Simulation summary

HSE06 hybrid DFT run on BeMoN2 [R3m] finished: computed band gap = 1.75 eV
HSE06 hybrid DFT run on beryllium tungstate [P63mc] finished: computed band gap = 6.41 eV
HSE06 hybrid DFT run on AlSb3 [P63mc] finished: computed band gap = 1.21 eV
DD-r²SCANH with spin-orbit coupling run on GaAl3N4 [Cm] finished: computed band gap = 5.82 eV; vs measured: Al0.75Ga0.25N (alloy, wurtzite, P63mc): band gap = 5.25 eV (film, 300 K, deep-UV photoluminescence)
HSE06 hybrid DFT run on Mg3Si4O10(OH)2 [P-1] finished: computed band gap = 7.27 eV
HSE06 hybrid DFT run on CdZn2BeS4 [Pmn21] finished: computed band gap = 3.55 eV
HSE06 hybrid DFT run on Ca2Mg3CdP4 [P-3m1] finished: computed band gap = 1.83 eV
r2SCAN meta-GGA run on strontium carbide [Pa-3] finished: computed band gap = 3.61 eV
DD-RSH-CAM with spin-orbit coupling run on AgInSi2As4 [I-4] finished: computed band gap = 0.92 eV
HSE06 hybrid DFT run on RbGd2AlTa2O10 [P21/c] finished: computed band gap = 4.95 eV
HSE06 hybrid DFT run on CdZn4Se5 [I-4] finished: computed band gap = 2.18 eV; vs measured: Cd0.2Zn0.8Se (alloy, zincblende, F-43m): band gap = 2.37 eV (film, 300 K, spectroscopic ellipsometry)
r2SCAN meta-GGA run on Ti3VO4 [Pm-3n] finished: computed band gap = 0.00 eV